With MS2, we obtain for the (11-20) surface of SiSn [P63mc] (8.5 Å film, hydrogen-capped) an electron affinity of 3.1 eV.
Calculations on the WGeSi(110) surface [I4mm, tetragonal] (9.2 Å thick) with rev-vdW-DF2 (remark: doubtful: it includes the strain energy of another functional's geometry) yield a specific surface energy of 2.2 J m⁻².
With PBE, we obtain for the Mg₃ZnO₄(110) surface [P4/mmm, tetragonal] (8.5 Å thick) an average nearest-neighbor distance of 2.116 Å, a distance between the top and bottom atomic planes of the slab of 6.593 Å and a shortest interatomic contact of 2.093 Å.
With PBE, we obtain for Sn substituting for Al (site 4 of 6) in RuNiAl2 [P4mm] (16.7% Sn) an a-axis lattice constant of 3.034 Å, a unit-cell edge length c of 17.61 Å, an average distance from the dopant site to its 14 nearest neighbors of 2.877 Å and a ΔV/V (per-atom volumes) of 4.707 %.
Calculations on In₃GaN₄ [Pm, monoclinic] with PET-MAD-S 1.6 (machine-learned potential) yield a formation energy per atom of -0.2 eV atom⁻¹.
Calculations on ReW3S6Se2 [P3m1] with PBE yield a calculated energy gap of 0.0 eV.
With SevenNet-l3i5+D3(BJ) (machine-learned potential), we obtain for Bi₄SnGe₃O₁₄ [R-3m, rhombohedral] a formation energy per atom of -1.5 eV atom⁻¹.
With PET-MAD-S 1.6 (machine-learned potential), we obtain for the Ta₂V(110) surface [I4/mmm, tetragonal] (9.0 Å thick) a specific surface energy of 2.7 J m⁻².
With optB88-vdW, we obtain for an ultrathin sheet of hafnium ditelluride [P-3m1, trigonal] (2-layer-thick film) a calculated energy gap of 0.0 eV.
With optB88-vdW, we obtain for 2H-tantalum disulfide a DOS within ~0.2 eV of E_F of 0.763 states/eV per atom.
Calculations on Ru₂B₃ [P6₃/mmc, hexagonal] with LDA yield a DOS within ~0.4 eV of E_F of 0.212 states/eV per atom.
Calculations on a sheet of SnGeBi4Te8 [C2/m] (1 layer) with HSE06@PBE yield an electron affinity of 4.1 eV.
With r²SCAN, we obtain for GeSi3O8 [P2/m] a calculated widest band gap in the vicinity of the Fermi level of 4.325 eV and a calculated HOMO-LUMO gap of 4.325 eV.
Calculations on Cs₂BrI [P4/mmm, tetragonal] with PBEsol yield an a-axis lattice constant of 4.378 Å, a unit-cell edge length c of 8.777 Å, a ρ_calc of 4.665 g/cm3, an average nearest-neighbor distance of 3.762 Å and an average distance d_avg from Cs to the 14 nearest atoms of 4.047 Å.
Calculations on the (110) surface of MoNiSi [F-43m] (5.9 Å film) with PBE yield a specific surface energy of 1.5 J m⁻².
Calculations on Sn₃S₂Se₄ [Cm, monoclinic] with PBE+D3(BJ) yield a volume of 24 Å^3/atom.
Calculations on an ultrathin sheet of antimony telluride [R-3m, rhombohedral] (3-layer-thick film) with PBE+D3(BJ) yield an energy of cleavage of 0.5 J m⁻².
With PBE, we obtain for CsCrF₄ [P-62m, hexagonal] (remark: doubtful: it includes the strain energy of another functional's geometry) a formation energy per atom of -3.0 eV atom⁻¹.
Calculations on a sheet of WO2 [P63/mmc] (1 layer) with rev-vdW-DF2 yield an energy of cleavage of 0.3 J m⁻².
Calculations on an ultrathin sheet of NbSTe [R3m, rhombohedral] (2-layer-thick film) with vdW-DF-C09 yield a DOS within ~0.2 eV of E_F of 0.861 states/eV per atom.
With PBE, we obtain for a neutral Mo-site vacancy (VMo) in MoCrC₂ [P-3m1, trigonal] (36-site supercell, all Δμ = 0 relative to the elemental phases) (remark: doubtful: it includes the strain energy of another functional's geometry) a formation energy E_f of 4.9 eV.
With PBE, we obtain for InGaS₂ [Pmn2₁, orthorhombic] (remark: doubtful: it includes the strain energy of another functional's geometry) a formation energy per atom of -0.5 eV atom⁻¹.
With r²SCAN0, we obtain for PbSnSTe [R3m, rhombohedral] a calculated widest band gap in the vicinity of the Fermi level of 1.567 eV and a calculated HOMO-LUMO gap of 1.567 eV.
With PBE, we obtain for the wurtzite-derived zinc silicon nitride(100) surface (5.3 Å thick) an average nearest-neighbor distance of 1.729 Å, a distance between the top and bottom atomic planes of the slab of 3.681 Å and a shortest interatomic contact of 1.660 Å.
Calculations on an ultrathin sheet of Zn₃CdCl₈ [R-3m, rhombohedral] (1-layer-thick film) with r²SCAN+D3(BJ) yield an ionization energy of 8.2 eV.
Calculations on a film, in (100) orientation, of ReCoB (t ≈ 8 Å, outermost Co atoms replaced with Pt) with LDA yield a work function Φ of 5.6 eV.
Calculations on the Al₂BN₃(100) surface [Cmc2₁, orthorhombic] (4.5 Å thick) with MACE-MPA-0 (machine-learned potential) yield a specific surface energy of 2.4 J m⁻².
With PBEsol, we obtain for Ba₄Nb₂O₉ [P6₃/m, hexagonal] a calculated widest band gap in the vicinity of the Fermi level of 3.636 eV and a calculated HOMO-LUMO gap of 3.636 eV.
With PBEsol, we obtain for the Mn₂CoNi(110) surface [P4/mmm, tetragonal] (8.1 Å thick) a spin polarisation in the vicinity of the Fermi level of 36.16 % and a largest single-site spin moment (m_max) of 3.281 Bohr magnetons.
Calculations on GaScAlBN₄ [Aem2, orthorhombic] with MACE-MPA-0 (machine-learned potential) yield a formation energy per atom of -1.0 eV atom⁻¹.
Calculations on Pd₂Sb₂TeSe [P2₁, monoclinic] with revTPSS yield a DOS within ~0.4 eV of E_F of 0.424 states/eV per atom.
With revPBE+D3(BJ), we obtain for the (100) surface of beta-Ga2O3 [C2/m] (17.9 Å film) an electron affinity of 4.7 eV. As measured, the (100) surface of Ga2O3 (C2/m) has an electron affinity of 4 eV (single crystal, (100) face, photoemission spectroscopy).